Calculated properties

As measured, bulk GeTe (amorphous) has an optical gap of 0.7 eV (298 K, Tauc gap). r2SCAN+rVV10 gives a sheet of GeTe (R-3m) (1 layer) a theoretical band gap of 0.6 eV.
DFT (r2SCAN) predicts that a neutral missing S atom (VS) (site 1 of 2) in AlGaS3 (R32) (pure-element reservoirs, 70-atom supercell) has a formation energy of 2.6 eV.
HISS predicts that Cu2Si (P-62m) has a theoretical band gap of 0.0 eV.
revTPSS predicts that P substituting for Se (PSe) (site 1 of 5) in MoW3S3Se5 (P3m1) (1 out of 15) has a theoretical widest gap near the Fermi level of 0.278 eV and a theoretical gap between filled and empty levels of 0.000 eV.
r2SCAN+D3(BJ) predicts that a sheet of ScSe2 (P-1) (3 layers) has an ionization energy of 6.3 eV.
SevenNet-0 (machine-learned potential) gives Ir2NiV3 (C2/m) (remark: doubtful: it relaxed to a cell whose proportions differ from the given one's by over 8%) a transverse speed of sound in a polycrystal of 1.743 km/s and an elastic Debye temperature of 249.2 K.
vdW-DF-cx gives the (100) FeNi surface (P4/nmm) (3.7-Å-thick slab) (remark: doubtful: it includes the strain energy of another functional's geometry) a surface energy of 3.2 J/m2.
DFT (PBEsol) gives Sr2Mg2AgAu3Zn2 (C2) a density of 8.034 g/cm³, a mean distance to the nearest neighbour of 2.741 Å, a lattice constant a of 5.952 Å, a lattice constant b of 12.30 Å, a lattice constant c of 5.963 Å and a β of the conventional cell of 94.28 °.
DFT (PBEsol) gives neutral S on the Ge site (SGe) in Sc6Ge2PS3 (C2/m) (pure-element reservoirs, 36-atom supercell) (remark: doubtful) a formation energy of -2.6 eV.
MACE-MPA-0 (machine-learned potential) gives AlCoTa4 (P4/mcc) a volume of 17 Å³/atom.
Experiment gives undoped TiSr2O3F2 (P4/nmm) a band gap of 3.36 eV (powder, 295 K, diffuse reflectance). GW (G₀W₀@r2SCAN) gives vanadium substituting for Ti in TiSr2O3F2 (P4/nmm) (doped with 25% vanadium) a theoretical widest gap near the Fermi level of 2.429 eV and a theoretical gap between filled and empty levels of 2.429 eV.
AM05 predicts that Pt3Pd3Y2Si (P1) has a density of states within about 0.4 eV of the Fermi level of 0.310 states/eV per atom.